{"compound": "cubic Ti4Mn4Co4SnGe3", "space_group": "#215", "method": "DFT (PBEsol)", "remark": "doubtful: the gap is so narrow that the bands may be crossed or inverted", "calculated energy gap [eV]": 0.05}
{"compound": "Be2Cu4SiGeSe8", "space_group": "Imm2", "method": "DFT-LDA", "calculated energy gap [eV]": 0.00}
{"compound": "orthorhombic ScInN2", "space_group": "#26", "method": "DD-r²SCANH", "calculated energy gap [eV]": 3.11}
{"compound": "hexagonal Co5Cu (11-20) surface", "space_group": "#187", "system": "7.4 Å slab", "method": "HISS", "calculated energy gap [eV]": 0.00}
{"compound": "Sc4RhAu2Ag", "space_group": "R-3m", "system": "(11-20) surface, 7.1 Å film", "method": "hybrid DFT (HSE06)", "calculated energy gap [eV]": 0.00}
{"compound": "tetragonal Mg2AgGaSe4", "space_group": "#121", "method": "r²SCAN+rVV10", "calculated energy gap [eV]": 1.98}
{"compound": "tetragonal Al2SiS (110) surface", "space_group": "#122", "system": "11.7 Å slab", "method": "SCAN+rVV10", "calculated energy gap [eV]": 0.91}
{"compound": "RuSe2", "space_group": "C2/m", "system": "sheet, 2 layers", "method": "r²SCAN+D3(BJ)", "calculated energy gap [eV]": 0.42, "experiment": "bulk RuSe2 (Pa-3): band gap 0.76 eV (single crystal, optical absorption)"}
{"compound": "tetragonal Al2GeTe", "space_group": "#122", "method": "hybrid DFT (HSE06)", "calculated energy gap [eV]": 1.64}
{"compound": "monoclinic AgCuAlGaSe2Te2", "space_group": "#5", "method": "PBE0", "calculated energy gap [eV]": 2.17}
{"compound": "monoclinic Cu2InSeS2", "space_group": "#9", "method": "DFT-LDA", "calculated energy gap [eV]": 0.00}
{"compound": "monoclinic Hf2CoAu (100) surface", "space_group": "#11", "system": "10.0 Å slab", "method": "hybrid DFT (HSE06)", "calculated energy gap [eV]": 0.00}